HSE06+D3(BJ) predicts that GaInSSe (space group P3m1) has a calculated bandgap energy of 1.34 eV.

r²SCAN0 predicts that Al2GaScN4 (space group P3m1) (-1.5% [0001] uniaxial strain) has a calculated bandgap energy of 5.18 eV.

HSE12s gives PtRhZr (space group P6_3/mmc) a calculated bandgap energy of 0.00 eV.

r²SCANh gives Sr2CuO2F (space group R-3m) a calculated bandgap energy of 3.50 eV.

r²SCAN+SOC gives MgInCu (space group P4/nmm) a calculated bandgap energy of 0.00 eV.

HSE06 predicts that GaAlK2Te4 (space group I-42m) has a calculated bandgap energy of 1.90 eV.

Measurements on Ga0.25Al0.75N (alloy, wurtzite, P63mc) find a band gap of 5.25 eV (film, 300 K, deep-UV photoluminescence). GW (G₀W₀@r²SCAN) predicts that ordered Ga0.25Al0.75N (space group P-43m) (+1.5% biaxial strain parallel to (001)) has a calculated bandgap energy of 4.81 eV.

WC predicts that Pb5SSe3Te (space group I4mm) (-0.75% [001] uniaxial strain) has a calculated bandgap energy of 0.24 eV.